First-principles data

Calculations on the (11-20) face of BaHgO2 in R-3m (film thickness 4.2 Å) with PBE0@PBE yield a calculated min. direct gap of 5.040 eV.
Calculations on the C_i[0] defect in Ge3C in P6_3mc (32-atom host supercell, Ge-rich regime) with MACE-MPA-0 (machine-learned potential) yield a formation enthalpy of -0.09 eV.
With PBE, we obtain for the Cd_In defect in ScIn2AlN4 in P-42m (12.5% Cd-doped) a unit-cell edge length a of 4.858 Å, a unit-cell parameter c of 4.813 Å, a mean distance between the dopant and its 4 nearest neighbours of 2.248 Å and a change in average atomic volume of 0.265 %.
Experimentally, GaSb (P63mc) has a band gap of 0.84 eV (nanostructure, monochromated valence EELS onset). Calculations on wurtzite GaSb in P6_3mc with GLLB-SC yield a calculated min. direct gap of 0.330 eV.
With rSCAN, we obtain for the (1 0 0) face of HfWO4 in P2_1 (film thickness 9.8 Å) (remark: doubtful: it includes the strain energy of another functional's geometry) a surface energy of 1.39 J/m^2.
With PET-OMat-S (machine-learned potential), we obtain for MnCrIr6Si8 in R3 a C44 of 42.89 GPa, a highest Γ-point phonon frequency of the simulation cell of 462.6 1/cm and an E_mix (ref. CrIr3Si4 and MnIr3Si4, both R3) of 0.056 meV/atom.
With PBE, we obtain for SiGe5N8 in I-4 an average ε∞ of 5.616 and a static refractive index n(0) averaged over directions of 2.370.
With r2SCAN, we obtain for the (0 1 0) face of AgTlSe in Pnma (film thickness 11.5 Å) a conduction band minimum below the vacuum level of 3.59 eV.
With rev-vdW-DF2, we obtain for the Sb_Mo defect in TiMoTe4 in P-6m2 (sublattice concentration 1/4) an electronic DOS in a window of about ±0.4 eV centered on the Fermi energy of 0.673 states/eV per atom.
Calculations on Rb2HfF6 in P-3m1 with PBE yield a heat of formation of -3.47 eV atom⁻¹.
Calculations on the Al_Ge defect in Ti3VSi2Ge2 in Pmmm (25% Al-doped, at a (001) biaxial strain of -1.6% (ordered structure's axes)) with LDA yield an electronic DOS in a window of about ±0.4 eV centered on the Fermi energy of 0.727 states/eV per atom.
With LDA, we obtain for the (11-20) surface of K4ZnP2 in R-3m (5.7 Å film) a calculated min. direct gap of 0.565 eV.
With PBE, we obtain for the V_Mg[0] defect in antifluorite Mg2Ge (24-atom simulation cell) a net spin magnetisation per cell of 0.002 Bohr magnetons and a largest single-site spin moment (m_max) of 0.000 Bohr magnetons.
With WC, we obtain for the H_i[0] defect in Zr4WC5 in R-3m (30-atom simulation cell) an electronic DOS in a window of about ±0.4 eV centered on the Fermi energy of 0.192 states/eV per atom.
Calculations on Ti3VCN in Imm2 with PET-OMAD-S (machine-learned potential) yield a mean atomic volume of 12.2 A^3/atom.
With SevenNet-l3i5 (machine-learned potential), we obtain for the (1 0 0) face of ThCo2Sn2 in P4/nmm (film thickness 6.6 Å) a surface energy of 1.13 J/m^2.